First-principles data

Q: What does r2SCAN give for MnAg₂AuS₄ (I-42m, No. 121) (biaxial ε_∥ = +0.5%, (001) plane)?
A: The calculated band gap is 0.00 eV.

Task: estimate the PBEsol result for Mg3Zn2S5 (C2/m).
Answer: lowest optical phonon at the zone centre (negative if imaginary) 69.98 cm⁻¹, mean electronic relative permittivity 7.086 and long-wavelength refractive index (mean over directions) 2.662

Task: estimate the PET-OMat-S+D3(BJ) (machine-learned potential) result for anatase TiO₂ (I4₁/amd, No. 141).
Answer: mean lattice thermal conductivity at 300 K 9.314 W/(m K) and mean lattice thermal conductivity at 300 K with a single isotope of each element 9.342 W/(m K)
When TiO2 (anatase, I41/amd) is measured, the thermal conductivity is 5.7 W/(m K) (300 nm polycrystalline sputtered film, through-thickness, electrical conductivity below 3 S/m, pulsed light heating thermoreflectance).

Task: estimate the PBEsol result for ordered BeZn₀.₅Cd₀.₅Se₂ (Pm, No. 6).
Answer: mean electron effective mass 0.17 m_e

Q: What does r2SCAN give for ZnSn₃O₄ (Pmm2, No. 25)?
A: The calculated smallest direct gap is 1.919 eV.

Q: What does HSE06 give for Sm2ZnIn (P4/mmm) (remark: doubtful: the cells may be in different spin or electronic states, so their differences needn't come from the stated change)?
A: The lowest optical phonon at the zone centre (negative if imaginary) is -94.99 cm⁻¹.

Task: estimate the r2SCAN result for Cu3SbTe4 (I-42m) (remark: without LO-TO splitting).
Answer: highest zone-center phonon frequency 173 cm-1

Task: estimate the DD-RSH-CAM result for YSeH (P63/mmc).
Answer: calculated band gap 2.81 eV

Task: estimate the GFN1-xTB (tight binding) result for Ga₃AlBP₅ (Imm2, No. 44).
Answer: lowest optical phonon at the zone centre (negative if imaginary) 68.66 cm⁻¹

Q: What does r2SCAN give for ordered Pd₂Ag₂Al₀.₅Ga₀.₅ (Cmmm, No. 65)?
A: The density of states within about 0.4 eV of the Fermi level is 0.265 states/eV per atom, the shear modulus (Hill average) is 45.91 GPa, the Young's modulus (Hill average) is 123.6 GPa, the highest zone-centre vibration of the computed cell is 300.6 cm⁻¹, the energy of mixing from Pd2Ag2Al and Pd2Ag2Ga in the I4/mmm structure is 0.326 meV/atom and the Poisson's ratio (Hill average) is 0.346.

Q: What does PBEsol give for HfRuGa5 (P4/mmm)?
A: The volume is 16.5 Å³/atom.

Task: estimate the PBEsol result for Cs₂IF (P4/mmm, No. 123).
Answer: shear modulus (Hill average) 5.77 GPa, Young's modulus (Hill average) 14.94 GPa, highest zone-centre vibration of the computed cell 105.5 cm⁻¹, Poisson's ratio (Hill average) 0.294, longitudinal speed of sound in a polycrystal 2.305 km/s and transverse speed of sound in a polycrystal 1.245 km/s

Q: What does r2SCAN give for TlAsF₆ (R-3, No. 148) (biaxial ε_∥ = +1.5%, (11-20) plane)?
A: The lattice constant c is 7.638 Å, the density is 5.278 g/cm³, the mean distance to the nearest neighbour is 1.894 Å, the shortest distance from As to its first shell of neighbours is 1.741 Å, the longest distance from As to its first shell of neighbours is 1.744 Å and the strain normal to the (11-20) plane is -0.961 %.
In experiments on unstrained TlAsF6 (R-3), a = 7.508, c = 7.674 Å (single crystal, 200 K, single-crystal X-ray diffraction).

Q: What does r2SCAN give for Ti₂CoRuPt₂Al₂ (C222, No. 21)?
A: The density of states within about 0.4 eV of the Fermi level is 0.409 states/eV per atom, the spin polarisation near the Fermi level is 7.66 %, the highest zone-centre vibration of the computed cell is 363.6 cm⁻¹ and the largest spin moment on one atom is 1.651 μB.

Task: estimate the PBEsol result for Ga₂BP₃ (Imm2, No. 44).
Answer: volume 16.9 Å³/atom

Q: What does r2SCAN give for Ti₂MoAu (P4/mmm, No. 123) (remark: without LO-TO splitting)?
A: The highest zone-center phonon frequency is 308 cm-1.

Task: estimate the r2SCAN result for ordered CaZn₀.₅Cd₁.₅GaAl (C2, No. 5).
Answer: volume 21.4 Å³/atom

Q: What does r2SCAN give for quartz (SiO₂) (P3₂21, No. 154) (pressurized to 8 GPa)?
A: The lattice constant a is 4.660 Å, the lattice constant c is 5.239 Å, the density is 3.038 g/cm³, the mean distance to the nearest neighbour is 1.603 Å, the shortest distance from O to its first shell of neighbours is 1.603 Å and the longest distance from O to its first shell of neighbours is 1.612 Å.
When SiO2 (α-quartz, P3121) at ambient pressure is measured, a = 4.913, c = 5.405 Å. When SiO2 (β-quartz (low-temperature, trigonal), P3121) at ambient pressure is measured, the density is 2.65 g/cm³ (298 K).

Q: What does optB88-vdW give for PtTiCuAl (P42/mmc)?
A: The net magnetic moment is 0.17 μB/atom.

Q: What does PBEsol give for CaMgAgY (F-43m, No. 216) (remark: without LO-TO splitting)?
A: The highest zone-center phonon frequency is 227 cm-1.

Q: What does r2SCAN give for InGa₄P₂Bi₃ (R3m, No. 160)?
A: The density is 6.377 g/cm³, the mean distance to the nearest neighbour is 2.535 Å, the lattice constant a is 4.300 Å, the lattice constant c is 52.82 Å and the mean distance from the Bi site to its 4 nearest neighbours is 2.711 Å.

Task: estimate the SevenNet-0 (machine-learned potential) result for LuTaAs₂ (P6₃/mmc, No. 194).
Answer: formation energy -0.72 eV/atom

Q: What does HSE06 give for AcZn₂PN₄ (I-42m, No. 121) (biaxial ε_∥ = +1.5%, (100) plane)?
A: The calculated smallest direct gap is 2.993 eV.

Task: estimate the HSE06+D3 result for TeP₂O₆F₂ (P-3, No. 147) (biaxial ε_∥ = -1%, (0001) plane).
Answer: volume 14.4 Å³/atom